1. Cd3B2Sn3C2 (space group P-6m2): LDA (remark: doubtful: it includes the strain energy of another functional's geometry) formation energy 0.98 eV per atom
2. W2MoO9 (space group Cmmm, orthorhombic), under +1.5% shear between [001] and [010]: HSE06@PBE calculated smallest direct gap 2.604 eV
3. ordered AlP0.4As0.6 (space group R3m, rhombohedral): SevenNet-0 (machine-learned potential) (remark: without LO-TO splitting) highest zone-center phonon frequency 406 cm⁻¹
4. ordered AlP0.25As0.5Sb0.25 (space group Pm, monoclinic), uniaxial strain ε = +0.8% along [001]: LDA energy relative to the unstrained cell 0.496 meV/atom, uniaxial stress, positive in tension 0.859 GPa
5. BaSnS3 (space group P6_3/mmc, hexagonal): revPBE (remark: without LO-TO splitting) highest zone-center phonon frequency 321 cm⁻¹
6. CsCl-type ZnY: GGA-PBE density of states within about 0.2 eV of the Fermi level 1.144 states/eV per atom, mean Fermi velocity 2.996 10⁵ m/s, shear modulus (Hill average) 33.16 GPa, Young's modulus (Hill average) 84.15 GPa, elastic constant C11 90.16 GPa, elastic constant C12 46.01 GPa [expt.: C11 = 99.7 GPa (single crystal, single-crystal measurement), C12 = 46.5 GPa (single crystal, single-crystal measurement)]
7. LiNbF3 (space group P6_3/mmc, hexagonal): GGA-PBEsol density 2.998 g/cm³, mean distance to the nearest neighbour 1.871 Å, lattice constant a 5.634 Å, lattice constant c 6.322 Å, mean distance from the Nb site to its 6 nearest neighbours 2.145 Å
8. K6NbPSe8 (space group R3, rhombohedral): r²SCAN density 3.232 g/cm³, mean distance to the nearest neighbour 2.678 Å, lattice constant a 11.62 Å, lattice constant c 13.04 Å, mean distance from the P site to its 4 nearest neighbours 2.228 Å
9. cubic Na3SbSe4 (space group I-43m), -2.4% biaxial strain in the (001) plane: GGA-PBE (remark: doubtful) static dielectric constant 14.0
10. ZrSnSe4, sheet: HSE (remark: doubtful: so small a gap may close between the k-points) calculated band gap 0.09 eV
11. PbGeS4 (space group Cmmm, orthorhombic): r²SCAN calculated band gap 0.00 eV
12. CsHgBr3 (space group Pm-3m), -3% uniaxial strain along [111]: r²SCAN energy relative to the unstrained cell 2.594 meV/atom, uniaxial stress, positive in tension -0.772 GPa